Calculated properties

We ran PET-OMat-S (machine-learned potential) on Fe3Al [Fm-3m] (at 5 GPa) and found that its volume is 11 Å³ per atom. When KLaHf2O6 [Amm2] is calculated with GW (G0W0 from PBEsol), the calculated band gap is 5.6 eV. We ran LDA on tetragonal TlInTe2 [I4/mcm] (+4.5% shear strain between [100] and [001]) and found that its hole mass (harmonic mean over directions) is 0.426 m_e. When NiCoRuSi6 [#156] (-1.5% isotropic strain within the (0001) plane) is calculated with r2SCAN+rVV10, the density of states within about 0.2 eV of the Fermi level is 0.334 states/eV per atom. We ran PET-OMat-S (machine-learned potential) on KAgO [I4/mmm] and found that its volume is 23 Å³ per atom. In experiments on it, the volume is 22.40 Å³/atom (diffraction). We ran optB88-vdW on IrSn2 [Fm-3m] and found that its density of states within about 0.2 eV of the Fermi level is 0.472 states/eV per atom and its mean Fermi velocity is 7.112 10⁵ m/s. We ran HSEsol on manganese telluride [#63] and found that its largest spin moment on one atom is 4.286 μB. As measured, MnTe (NiAs type, P63/mmc) has an ordered moment of 5 μB (for Mn). When HfZr2O6 [I4/mmm] is calculated with revPBE (remark: doubtful: it includes the strain energy of another functional's geometry), the formation energy is -3.3 eV per atom. When Al2GaInO6 [#146] is calculated with SevenNet-l3i5 (machine-learned potential), the volume is 10 Å³ per atom. We ran PBE on CdNiPt2 [#12] ((010)-plane biaxial strain: +1%, cell clamped out of plane) and found that its calculated band gap is 0.0 eV. We ran LDA on Li5InN2Te [P4/mmm] and found that its density is 3.598 g/cm³, its mean distance to the nearest neighbour is 2.109 Å, its lattice constant a is 4.231 Å, its lattice constant c is 7.869 Å and its mean distance from the In site to its 2 nearest neighbours is 2.108 Å. We ran r2SCAN+rVV10 on GaAlNP [P3m1] (-1% biaxial strain in the (10-10) plane) and found that its energy relative to the unstrained cell is 2.137 meV/atom and its mean in-plane stress, positive in tension is -2.354 GPa.